DFT-PBE gives Na2O [Fm-3m] a modulus of elasticity in shear of 30.3 GPa and an E of 74 GPa.
DFT-HSE06 predicts that vacancy-ordered double perovskite Rb2TeBr6 [Fm-3m] has a computed bandgap energy of 2.39 eV. As measured, Rb2TeBr6 (Fm-3m) has a band gap of 2.19 eV (experimental optical value tabulated in a review).
DD-r2SCANH with spin-orbit coupling gives β-TeO$_{3}$ an excess of the smallest direct bandgap over the fundamental bandgap at the DD-r2SCANH level of 0.01 eV.
DFT-PBE predicts that monoclinic TiO has a calculated density of 4.89 g/cm³, an energy above the convex hull of competing phases of 43 meV/atom, a cohesive energy per atom of 6.72 eV/atom and a Fermi-level density of states of 0.33 per eV per atom. In the lab, TiO (C2/m) shows a density of 4.93 g/cm³ (α, monoclinic, theoretical density). In the lab, TiO (phase not stated) shows a cohesive energy of 1238.8 kJ/mol (enthalpy of atomisation at 298.15 K).